Simulation summary

The neutral C vacancy (site 2 of 4) in NbSi₃C₄ in P3m1 (pure-element reservoirs, 32-atom supercell) was studied in AM05 (remark: doubtful: it includes the strain energy of another functional's geometry), where its defect formation energy equals 1.63 eV.
Within PBEsol, HfTiO₄(100) in C2/m (d_slab = 10.1 Å) is found to have a surface energy of 1.05 J/m².
As measured, RbF (Fm-3m) has a volume of 22.43 Å³/atom (diffraction). B1 RbF was studied in SevenNet-l3i5 (machine-learned potential), where its volume equals 23.7 Å³ per atom.
Within SevenNet-l3i5 (machine-learned potential), MgZnCdO3 in Cm is found to have a volume of 13.7 Å³ per atom.
Within PET-OMat-S (machine-learned potential), Nb₂WMo₂(0001) in R3̄m (d_slab = 13.8 Å) is found to have a surface energy of 3.13 J/m².
FeCoNi(100) in C2/m (d_slab = 11.9 Å) was studied in LDA, where its work function equals 5.40 eV.
Within PET-OMat-S (machine-learned potential), Bi replacing Nb in HfNbN₂ in P3̄m1 (1 out of 8) is found to have a substitution energy of 5.75 eV.
Within PBEsol, C replacing N (site 1 of 8) in Ge₃Si₃N₈ in Pm (dopant: C, 6.25%) is found to have a net spin moment of the cell of 1 μB and a largest spin moment on one atom of 0.231 μB.
Within PBE+D3, CdInGaSe₄ in I4̄ is found to have a hole mass (harmonic mean over directions) of 0.297 m_e.
LaYO₃(112̄0) in P3̄m1 (d_slab = 7.5 Å) was studied in PBE, where its ionization potential equals 4.06 eV.
Within r²SCAN+rVV10, zinc-blende ScN(110) (d_slab = 5.1 Å) is found to have an electron affinity of 2.20 eV.
Within r²SCAN, Ba₂Si(111) in Fm3̄m (d_slab = 18.5 Å) is found to have a theoretical band gap of 0.35 eV.
Within PBEsol, H substituting for O (next to 1 Ti) in tetragonal PbTiO3 in P4mm (5.56% H) (remark: doubtful: the moment doesn't fit the electron count, so bands are partly filled on this k-mesh) is found to have a net spin moment of the cell of 0.645 μB and a largest spin moment on one atom of 0.155 μB.
B8 BaO was studied in r²SCAN, where its lattice constant a equals 3.787 Å and its lattice constant c equals 6.617 Å.
Sn₄Ge₂HfSiO₁₆ in Fmmm was studied in MACE-MPA-0 (machine-learned potential), where its energy of formation equals -2.08 eV per atom.
Within r²SCAN, Mg₃NiC₄(010) in Immm (d_slab = 6.5 Å) (remark: doubtful: it includes the strain energy of another functional's geometry) is found to have a surface energy of 1.33 J/m².